DFT results

At the r2SCAN level, Zn2Au4MnMg (P4/mmm, #123) shows a density of 12.75 g/cm³, a mean distance to the nearest neighbour of 2.759 Å, a lattice constant a of 4.501 Å, a lattice constant c of 6.418 Å and a mean distance from the Mg site to its 8 nearest neighbours of 2.773 Å.
At the PET-OMat-S (machine-learned potential) level, AgAu5Ga2Bi2 (P3m1) shows a volume of 23 Å³ per atom.
At the PBEsol level, PbGe4O9 (lead tetragermanate) (C2, #5) (ε_[100] = +1.2%, uniaxial) shows a volume of 13 Å³ per atom. In experiments on unstrained PbGe4O9 (C2), the volume is 12.59 Å³/atom (diffraction).
According to PET-OMat-S (machine-learned potential), BiCoTa3 (P2_1/m, #11) has a shear modulus (Hill average) of 47.29 GPa, a Young's modulus (Hill average) of 127.1 GPa, a Poisson's ratio (Hill average) of 0.343, a longitudinal speed of sound in a polycrystal of 3.721 km/s, a transverse speed of sound in a polycrystal of 1.818 km/s and an elastic Debye temperature of 228.6 K.
At the PBEsol+DMFT level, Sn4Cu2Pd (R-3m, #166) shows a largest lasting moment of a d shell in the paramagnet of 0.000 μB, a largest instantaneous moment of a d shell of 0.685 μB and a mass enhancement of the quasiparticles of 1.003.
According to HSE06, In2Ca6O (Fm-3m, #225) ((110) in-plane biaxial strain of +1%) has a calculated band gap of 0.0 eV.
At the WC level, Au9NiAg2 (C2/m, #12) shows a density of states within about 0.4 eV of the Fermi level of 0.420 states/eV per atom.
At the EAM (force field) level, Pt4CoFe5 (Cmmm, #65) shows a lowest optical phonon at the zone centre (negative if imaginary) of 75.92 cm⁻¹.
At the r2SCAN level, SiC (silicon carbide) (R-3m, #166) shows a volume of 11 Å³ per atom. Measurements on SiC (R3m) find a volume of 10.36 Å³/atom (diffraction).
According to PET-MAD-S 1.6 (machine-learned potential), Ga3PAsSb (P3m1, #156) (P3m1 atomic arrangement with 8% mixed pairs) has a formation energy of -0.3 eV per atom.
At the PBEsol+SOC level, Ag3Ti2 (I4/mmm, #139) (at p = 15 GPa) shows a density of states within about 0.2 eV of the Fermi level of 0.985 states/eV per atom, a largest spin moment on one atom of 0.454 μB and a largest orbital moment on one atom, in size of 0.007 μB.
At the HSE06 level, B2AsSb (R3m, #160) shows a volume of 16 Å³ per atom.
According to PBEsol, ZnNi2AuSc4 (R-3m, #166) has a volume of 17 Å³ per atom.
At the LDA level, hcp aluminum (P6_3/mmc, #194) shows an elastic Debye temperature of 402.9 K. When Al (fcc, Fm-3m) is measured, the Debye temperature is 390 K (calorimetric, approximate).
At the EAM (force field) level, ZrFePt4 (F-43m) shows a longitudinal speed of sound in a polycrystal of 4.117 km/s, a transverse speed of sound in a polycrystal of 1.817 km/s and an elastic Debye temperature of 243.3 K.
According to RS-DDH, AgLaKFrCl6 (F-43m, #216) has an onset of strong absorption (10 per μm) of 7.290 eV, a reflectance at 589 nm of 5.681 %, a refractive index at 589 nm of 1.626, an extinction coefficient at 589 nm of 0.000, a refractive index at 193 nm of 1.840 and an extinction coefficient at 193 nm of 0.000.
According to TASK, Bi2Li2O2SSe (P4mm, #99) has a mean electron effective mass of 0.29 electron masses.
According to r2SCAN+SOC, VCsCl6 (R-3m, #166) has a calculated smallest direct gap of 1.006 eV.
At the HSE06 level, CeNaKCl6 (Cm, #8) (remark: doubtful: it includes the strain energy of another functional's geometry) shows a formation energy of -2.1 eV per atom.
According to rigid-ion Morse (force field), zinc silicate-V ((100) in-plane biaxial strain of -1.2%) has a volume of 9 Å³ per atom. When unstrained Zn2SiO4 (Imma) is measured, the volume is 9.90 Å³/atom (diffraction).
At the PBEsol+DMFT level, Ir2FeCr (Pmmm, #47) shows a largest lasting moment of a d shell in the paramagnet of 1.346 μB, a largest instantaneous moment of a d shell of 2.198 μB and a mass enhancement of the quasiparticles of 2.120.
According to PET-OMat-S (machine-learned potential), Ga3AlAsSb3 (P3m1, #156) ((0001) in-plane biaxial strain of -1%) has a volume of 28 Å³ per atom.
According to PBEsol, RhZn7 (Fm-3m) has a volume of 14 Å³ per atom.
At the r2SCAN level, N2S3O (Cc, #9) shows a calculated band gap of 2.4 eV.